Within GGA-PBEsol, AlScGe (Cmcm, no. 63) is found to have a calculated band gap of 0.00 eV. Within HSE, AlB₂P₂As (I4̄m2, no. 119) (-1.5% biaxial strain parallel to (100)) is found to have a calculated band gap of 1.13 eV. Within rVV10, 1T-NbSe2 (P-3m1) (+1.5% uniaxial strain along [1-100]) is found to have a calculated band gap of 0.00 eV. When unstrained NbSe2 (P63/mmc) is measured, the band gap is 0 eV (a metal, no gap). AlGa₂PAs₂ (P3m1, no. 156) (+1.5% biaxial strain parallel to (0001)) was studied in OFR2, where its calculated band gap equals 1.16 eV.